Q: What does DD-RSH-CAM give for ordered Ba$_{0.75}$Ca$_{0.25}$S (Pm$\bar{3}$m, No. 221)?
A: The computed band gap E$_g$ is 3.81 eV.

Q: What does PBEsol give for Ba4Zr3TiO12 (P4/mmm) (at 6 GPa)?
A: The computed E$_g$ (direct) is 2.049 eV.

Task: estimate the PBEsol result for LaTi$_2$B$_2$ (I4/mmm, No. 139).
Answer: density of states N(E) averaged over approximately E$_F$ ± 0.2 eV 0.802 states/eV per atom

Task: estimate the EAM (force field) result for Ti$_3$Ni$_2$Cu (P$\bar{3}$m1, No. 164).
Answer: elastic constant C$_{44}$ 37.27 GPa, Voigt-Reuss-Hill Poisson ratio ν$_{VRH}$ 0.354, longitudinal wave velocity of the polycrystalline aggregate 5.335 km/s, aggregate shear-wave velocity V$_S$ 2.535 km/s and elastic-constant Debye temperature T$_D$ 349.6 K

Task: estimate the PBEsol result for KLaTi$_2$O$_6$ (Amm2, No. 38) (remark: doubtful).
Answer: effective mass of electrons 0.60 m₀

Q: What does r2SCAN give for LaCrO3 (R-3c)?
A: The average volume per atom is 11.7 Å³ per atom.
In the lab, it shows a volume of 11.79 Å³/atom (diffraction).

Q: What does MACE-MPA-0+D3(BJ) (machine-learned potential) give for ordered Sn$_{0.5}$Si$_{0.5}$O$_2$ (Pmmm, No. 47)?
A: The average volume per atom is 10.3 Å³ per atom.

Q: What does PBEsol give for Na$_2$FeSnS$_4$ (Fmm2, No. 42) (at the lattice parameters of Ag$_2$FeSnS$_4$)?
A: The maximum local spin moment is 3.062 Bohr magnetons.

Q: What does PBEsol give for TiMnO$_4$ (P2$_1$/c, No. 14) (remark: doubtful)?
A: The harmonic mean of the directional hole effective masses is 1.817 m₀.

Q: What does PBEsol+D3(BJ) give for fluorite-type tin dioxide (Fm$\bar{3}$m, No. 225)?
A: The formation enthalpy is -1.64 eV atom⁻¹.
As measured, SnO2 (rutile, P42/mnm) has a formation enthalpy of -138.8 kcal/mol.

Q: What does r2SCAN give for cubic perovskite AlBiO$_3$ (Pm$\bar{3}$m, No. 221)?
A: The a-axis lattice constant is 3.757 angstrom, the ρ is 8.890 g/cm3 and the mean nearest-neighbour distance is 2.034 angstrom.
In experiments on AlBiO3 (perovskite, R3c), the density is 8.201 g/cm³ (from unit-cell volume).

Task: estimate the HSE06 result for Pb$_3$ZnTe$_4$ (P$\bar{4}$3m, No. 215).
Answer: computed band gap E$_g$ 0.34 eV